- Pb2(SO4)F2 (lead fluoride sulfate) [C2/c]: PBE ΔH_f -1.75 eV atom⁻¹
- CsInF3 [Fm-3m]: r2SCAN calculated energy band gap 3.34 eV
- CaBiO2Cl [Pnma], nonmagnetic calculation: r2SCAN+rVV10 ΔH_f -2.24 eV atom⁻¹
- Ba2Mn3RuAs4 [C2/m]: r2SCAN ΔH_f -0.85 eV atom⁻¹
- CsP3O8 [P1]: the Bethe-Salpeter equation (on r2SCAN's bands) BSE-calculated electron–hole binding energy of the lowest-lying spin-singlet exciton 1.746 eV, E(first bright exciton) − E(S_1) 532 meV, total oscillator strength density of the lowest-lying bright exciton 0.53 per nm³, polarization-maximized oscillator strength of the lowest bright excitonic transition 1.6 per nm³, energy of the lowest singlet exciton relative to the lowest triplet 280.7 meV
- BaPbLaFeO6 [P1]: r2SCAN+U mass density 7.57 g cm⁻³, energy above the lowest-energy combination of other phases 58 meV/atom
- BaCaRe2N4 (barium calcium rhenium nitride) [P4/mmm]: r2SCAN ΔH_f -0.57 eV atom⁻¹
- intermetallic LiPt2Ga [Fm-3m]: r2SCAN V/N 13.5 Å³/atom
- CaNi5P3 (calcium nickel phosphide) [Cmcm]: r2SCAN mass density 6.06 g cm⁻³, cohesive energy 4.71 eV atom⁻¹, electronic DOS g(E_F) 0.45 per eV per atom
- ZrWC2 (zirconium tungsten carbide) [Pnma]: r2SCAN calculated energy band gap 0.00 eV
- CdTe (cadmium telluride) [P6_422]: r2SCAN+rVV10 ΔH_f -0.45 eV atom⁻¹ [experimental value: CdTe (F-43m): formation enthalpy -24.1 kcal/mol, or -0.523 eV/atom]
- Co2Ni7H [P-31m], double counting: fixed, kelvin: 600: PBEsol+DMFT at 600 K with a fixed double counting, paramagnetic energy gap from paramagnetic DMFT 0.0 eV, DMFT quasiparticle mass enhancement m*/m_b 2.2, DMFT-calculated electronic heat capacity coefficient per f.u. 155.1 mJ/(mol K²), max. long-lived local moment m_z (DMFT, PM phase) 1.1 μ_B, largest DMFT instantaneous on-site magnetic moment (z component) 1.69 μ_B
- MoB (molybdenum monoboride) [I4_1/amd]: PBE ΔH_f -0.51 eV atom⁻¹ [experimental value: formation enthalpy -0.538 eV per atom (at 298 K)]
- MgRu2ZnGa2Ge2 [Pmn2_1]: r2SCAN ΔH_f -0.27 eV atom⁻¹
- Ba3Er4O9 (barium erbium oxide) [R32]: PBE (remark: 4f moments left out) net magnetization 0.00 μ_B/atom
- RbClF2 [P4/mmm]: r2SCAN+rVV10 V/N 21.3 Å³/atom